Computed values

rev-vdW-DF2 predicts that CdPt2Si2 (space group C2/m) has a density of states within about 0.2 eV of the Fermi level of 0.340 states/eV per atom.
HSE06 gives Na1 Nb1 O4 Rb2 (space group I-42m) an energy of formation of -2.15 eV per atom.
LDA+U gives HfO2 (space group C2/m) a volume of 13.9 Å³ per atom. As measured, HfO2 (P21/c) has a volume of 11.53 Å³/atom (diffraction).
PET-OMat-S (machine-learned potential) gives Mo2 Nb1 Ta3 W6 (space group Immm) a volume of 16.7 Å³ per atom.
r2SCAN+SOC gives TiMoC (space group Pmn21) a density of states within about 0.2 eV of the Fermi level of 0.306 states/eV per atom.
r2SCAN predicts that Ir1 Li1 O2 (space group P-3m1) has a density of 9.324 g/cm³, a mean distance to the nearest neighbour of 2.131 Å, a lattice constant a of 3.108 Å, a lattice constant c of 4.920 Å and a mean distance from the O site to its 6 nearest neighbours of 2.181 Å.
PET-MAD-S 1.6 (machine-learned potential) predicts that Ge1 Si5 Sn2 (space group P-42m) (+4.5% [110] uniaxial strain) has an energy relative to the unstrained cell of 14.78 meV/atom and a uniaxial stress, positive in tension of 4.523 GPa.
HSE06 gives Al2 S2 Se1 (space group Imm2) a theoretical band gap of 2.18 eV.
optB88-vdW gives Hf3 S3 Se2 Te1 (space group R3) a mean electron mass of 0.56 electron masses.
TM gives Pd1 Pt3 S4 (space group Fmmm) an energy of mixing from PtS and PdS in the P42/mmc structure of -0.758 meV/atom.
r2SCAN+rVV10 predicts that Co4 Ni1 Pt3 (space group C222) has a density of states within about 0.2 eV of the Fermi level of 0.712 states/eV per atom, a spin polarisation near the Fermi level of -59.59 % and a largest spin moment on one atom of 2.105 μB.
LDA gives SbS2 (space group C2/m) (+1% biaxial strain in the (001) plane) a theoretical band gap of 0.69 eV.
vdW-DF-cx predicts that AuCu2PSe4 (space group I-42m) has an energy of formation of 0.09 eV per atom.
optB88-vdW gives As2 In5 Sb3 (space group R3m) (remark: doubtful: it includes the strain energy of another functional's geometry) an energy of formation of -0.11 eV per atom.
r2SCAN gives Cs2P2SO5 (space group Imm2) (+2% biaxial strain in the (001) plane) an energy relative to the unstrained cell of 1.858 meV/atom and a mean in-plane stress, positive in tension of 0.613 GPa.
HSE06 gives Ge1 Sn3 Ti4 Y4 (space group I4mm) a net moment of 0.22 μB per atom.
PBEsol gives Au1 Cs1 F6 Zr1 (space group C2) (in the CsInZrF6 lattice) a mean distance to the nearest neighbour of 2.169 Å and a mean distance from the Au site to its 6 nearest neighbours of 2.643 Å.
r2SCAN gives C1 Ge4 Si1 (space group P3m1) (+0.75% [1-100] uniaxial strain) a lattice constant a of 3.768 Å, a lattice constant c of 9.225 Å, a density of 4.864 g/cm³, a mean distance to the nearest neighbour of 2.208 Å, a shortest distance from C to its first shell of neighbours of 1.987 Å and a longest distance from C to its first shell of neighbours of 2.264 Å.
HSE06 predicts that CaF2-type NiSi2 (+2% [110] uniaxial strain) has a density of states within about 0.2 eV of the Fermi level of 0.238 states/eV per atom, a mean Fermi velocity of 7.408 10⁵ m/s, an energy relative to the unstrained cell of 1.011 meV/atom and a uniaxial stress, positive in tension of 1.688 GPa.
HSE06 predicts that La6WO12 (space group R-3) has a lattice constant a of 10.28 Å, a lattice constant c of 9.915 Å, a density of 6.639 g/cm³ and a mean distance to the nearest neighbour of 2.183 Å.
HSE06+D3(BJ) predicts that Sn1 Te4 Ti1 (space group P3m1) (in the ZrSnTe4 lattice) has a density of states within about 0.2 eV of the Fermi level of 0.264 states/eV per atom.
HSE06 gives Bi1 Li1 Na2 (space group P6_3/mmc) a theoretical band gap of 0.50 eV.
HSE06 predicts that Se2 Sn1 Te2 Zn2 (space group P2) (under 2 GPa pressure) has a theoretical band gap of 0.58 eV.
HSE06 gives Al4 N2 P1 Sb1 (space group Pm) (uniaxial strain ∥ [001]: +1.5%, transverse dimensions constant) a theoretical band gap of 0.00 eV.